Hf4Bi2NaKO12 (Pmm2); DFT-PBEsol; mean electron effective mass: 0.52 m_e
2H-AlAuO2 (P63/mmc); MACE-MPA-0 (machine-learned potential); volume: 11.5 Å³/atom
Al5Mo (R-3c); SCAN; density of states within about 0.4 eV of the Fermi level: 0.250 states/eV per atom
HfSiO4 (Cmmm); PW91; theoretical smallest direct gap: 1.841 eV
ordered Ta0.25Nb0.75P (Pmm2), Hf substituting for Nb (site 3 of 3), in-plane biaxial strain of -1.2%, (010)-oriented ({100} in the tetragonal setting), 1 of 12 sites doped; SevenNet-0 (machine-learned potential); substitution energy: -0.40 eV
BiV6Sb3 (R3m); MS2; density of states within about 0.4 eV of the Fermi level: 0.761 states/eV per atom
ThCr2Si2-type Pd2BaAs2 (I4/mmm), neutral Pd-site vacancy, 25-atom supercell, referenced to the pure elements; DFT-r2SCAN; formation energy: 0.80 eV
tetragonal ZrO2, (100) surface plane, thickness t = 5.4 Å; optB88-vdW; ionization energy: 5.19 eV
GaIn2Sb3 (P3m1), Pb substituting for In (site 1 of 2), 1 out of 8; SevenNet-0 (machine-learned potential); substitution energy: 0.47 eV
PdBi2 (I4/mmm); PBE+D3(BJ); lattice constant a: 3.362 Å; lattice constant c: 12.74 Å; density: 12.10 g/cm³; mean distance to the nearest neighbour: 2.967 Å; mean spacing of the layers: 6.369 Å; vs measured: a = 3.362, c = 12.983 Å (body-centred tetragonal beta phase), density = 11.87 g/cm³ (β, X-ray density)
Ge2SiN4 (Cc), neutral Si-on-Ge antisite (site 2 of 2), 28-atom cell, from the pure elements; r2SCAN+D3(BJ) (remark: doubtful: it includes the strain energy of another functional's geometry); formation energy: -2.58 eV
Al4GaInP6 (C222), neutral P-site vacancy (next to 4 Al), 24-atom supercell, referenced to the pure elements; DFT-PBEsol; formation energy: 4.00 eV